According to r²SCAN, β-B2O3 has a net spin moment of 0.00 μB/atom.

According to r2SCAN+rVV10, CaTh3N4 [Cmmm, #65] has a density ρ of 9.78 g cm⁻³, an E_compound − E_competing phases of 30 meV atom⁻¹, an E_coh per atom of 6.78 eV atom⁻¹ and a N(EF) of 0.29 per eV per atom.

According to r2SCAN+rVV10, the (01-12) surface of Rb2Pb(SeO3)2 [R-3m] has a specific surface energy of 0.35 J m⁻².

At the r²SCAN level, Mn3Pt7 [Cmmm, #65] shows a density ρ of 17.01 g cm⁻³, an E_compound − E_competing phases of 6 meV atom⁻¹, an E_coh per atom of 5.50 eV atom⁻¹ and a N(EF) of 0.60 per eV per atom.

According to r²SCAN, the (10-12) facet of GdZnSn [P6_3/mmc, #194] has a WF of 4.05 eV.

According to r2SCAN+rVV10, Na3YBr6 [P21/c] has an E_form of -1.93 eV atom⁻¹.

According to r²SCAN, Ce6Mg23Si [Fm-3m, #225] has a density ρ of 3.06 g cm⁻³, an E_compound − E_competing phases of -20 meV atom⁻¹, an E_coh per atom of 2.39 eV atom⁻¹ and a N(EF) of 0.66 per eV per atom.

At the r²SCAN level, NbS [P-6m2] shows a bulk elastic modulus of 189 GPa.

At the HSE level, Ag2HgSiTe4 [I-4, #82] shows a computed band-gap energy of 1.12 eV.

When Cu6Hg3As4S12 (R3) is measured, the volume is 20.43 Å³/atom (diffraction). At the HSE level, aktashite (Cu6Hg3As4S12) shows a volume per atom of 20.8 A^3/atom.

At the HSE level, HfTiO4 [P2_12_12, #18] shows a computed direct gap Eg^dir of 4.34 eV.

At the r²SCAN level, CoGa3 [P4_2/mnm, #136] shows a density ρ of 7.28 g cm⁻³, an E_coh per atom of 3.50 eV atom⁻¹ and a N(EF) of 0.197 per eV per atom.

At the r2SCAN+U level, pseudobrookite CoTi2O5 shows an E_form of -2.81 eV atom⁻¹.

At the r²SCAN level, Gd3ScO6 [Ia-3, #206] shows an E_form of -3.73 eV atom⁻¹.

According to AFQMC on cohesion (with the RPA's size correction), YBi(BO3)2 [R-3, #148] has an AFQMC cohesive energy of 6.226 eV atom⁻¹ and a ratio of the correlation contribution to the total cohesive energy of 33 %.

When AgAlTe2 (I-42d) is measured, the volume is 29.31 Å³/atom (diffraction). At the HSE06+D3 level, AgAlTe2 [I-42d, #122] shows a volume per atom of 29.2 A^3/atom.